Compound & Space group & System & Functional & Remark & Result & observed \\
\hline
Y2ScSi2 & Pnma & - & r²SCAN & - & atomic volume 24.1 Å^3/atom & - \\
Hg$_{3}$Cd$_{8}$MoTe$_{8}$Se$_{4}$ & Cm, #8 & - & r2SCAN+rVV10 & the magnetic order is undecided & magnetization M 0.17 μ_B/atom & - \\
CaCo$_{2}$O$_{4}$ & I4$_{1}$/a, #88 & - & r2SCAN+U & - & atomic volume 11.1 Å^3/atom & - \\
MgZnO$_{2}$ & P2/m, #10 & - & G0W0 with the Bethe-Salpeter equation (from r2SCAN) & - & calculated optical energy gap from BSE on top of G0W0 4.20 eV; lowest direct exciton energy (G0W0+BSE) 4.20 eV; calculated excitonic binding energy entering the optical bandgap 0.28 eV & MgZnO2 (alloy, P63mc): band gap = 4.5 eV (film) \\
Ca2HfZr2C3O2 & I4/mmm & - & r²SCAN & - & magnetization M 0.00 μ_B/atom & - \\
K$_{4}$ZnAs$_{2}$ & R$\bar{3}$m, #166 & - & r2SCAN+rVV10 & - & atomic volume 35.6 Å^3/atom & volume = 36.67 Å³/atom (293 K, diffraction) \\
Rb$_{3}$NaMg$_{6}$Sn$_{2}$O$_{12}$ & C2/m, #12 & (001) facet & G₀W₀@r2SCAN, with the vacuum from r2SCAN & - & G₀W₀ ionisation potential (IP) 2.78 eV; G0W0 electron affinity -3.14 eV & - \\
spinel ZnGa2O4 & Fd-3m & start: HSE06 & G₀W₀@HSE06 & - & minimum direct energy gap E$_{g}$ from HSE06-based G₀W₀ 5.67 eV; difference between the lowest direct and fundamental band gaps (E$_{dir}$ − E$_{g}$) from G₀W₀ on top of HSE06 0.21 eV & - \\
Cs$_{6}$SnO & C2/m, #12 & - & r²SCAN & - & site magnetic moment (max.) 0.56 Bohr magnetons; saturation magnetisation μ_0M_s 0.00 T; absolute value of the spin polarization at E$_{F}$ 0.00 %; energy of the lowest non-ferromagnetic order relative to the ferromagnetic state -34 meV per magnetic atom & - \\
MnAl2Si & P63/mmc & (10-12) surface & r²SCAN & - & work function 4.23 eV & - \\
Zn$_{2}$Sc$_{3}$In$_{5}$Sn$_{2}$O$_{18}$ & P3, #143 & - & r²SCAN & - & donor level depth E$_{C}$ − E$_{D}$ (hydrogenic model) 22.5 meV; a$_{B}$* of a hydrogen-like donor 21.3 Å & - \\
AsTe$_{5}$ & Cmmm, #65 & - & r2SCAN+rVV10 & - & density 6.55 g/cm³; signed distance to the hull of all other phases (positive above) 84 meV/atom; atomization energy per atom 2.52 eV atom⁻¹; D(E$_{F}$) 0.49 per eV per atom & - \\
(CO$_{2}$)(TeF$_{6}$) & P2/m, #10 & (110) facet & r2SCAN+rVV10 & - & surface energy 0.11 J m⁻² & - \\
LaNiIrGa$_{2}$ & P4/nmm, #129 & (001) facet & r²SCAN & on the La side of (001), C next to La, H to Ir & E$_{FS}$(CH$_{4}$ dissociation, adjacent fragments, r²SCAN) -0.25 eV & - \\
BaLaHOF$_{2}$ & P4/nmm, #129 & - & r2SCAN+rVV10 & - & calculated smallest direct band-gap energy E$_{g}$,dir 3.33 eV & - \\
CuNi$_{3}$As$_{8}$O$_{16}$ & C222, #21 & - & r²SCAN & - & calculated band gap 1.13 eV & - \\
SnHPO3 & Cmce & - & r²SCAN & - & atomic volume 16.1 Å^3/atom & SnHPO3 (Cc): volume = 14.62 Å³/atom (295 K, diffraction) \\
CsGaS$_{2}$-mC16 & - & - & r2SCAN+rVV10 & - & atomic volume 30.1 Å^3/atom & volume = 30.83 Å³/atom (diffraction) \\
type-I clathrate Ba$_{4}$Ag$_{3}$Si$_{20}$ & - & - & r²SCAN & - & magnetization M 0.00 μ_B/atom & - \\
Lu$_{16}$Pt$_{7}$Ge$_{8}$ & Pm, #6 & - & r²SCAN & - & density 11.61 g/cm³; signed distance to the hull of all other phases (positive above) 20 meV/atom; atomization energy per atom 5.62 eV atom⁻¹; D(E$_{F}$) 0.25 per eV per atom & - \\
Zn2GeO4 & I-42d & - & evGW0 & - & calculated band gap 5.07 eV & Zn2GeO4 (R-3): band gap = 4.9 eV (300 K) \\
Pd$_{5}$InAl$_{2}$ & Pbam, #55 & - & r2SCAN+rVV10 & - & atomic volume 15.1 Å^3/atom & - \\
AlSbO$_{4}$ (aluminum antimonate) & Pna2$_{1}$, #33 & - & G₀W₀@r2SCAN & - & offset of the lowest direct bandgap above the fundamental bandgap in one-shot GW before excitonic corrections 0.00 eV & - \\
LiGd$_{2}$SiB$_{3}$O$_{10}$ & P$\bar{1}$, #2 & - & HSE06 & - & calculated band gap 6.74 eV & - \\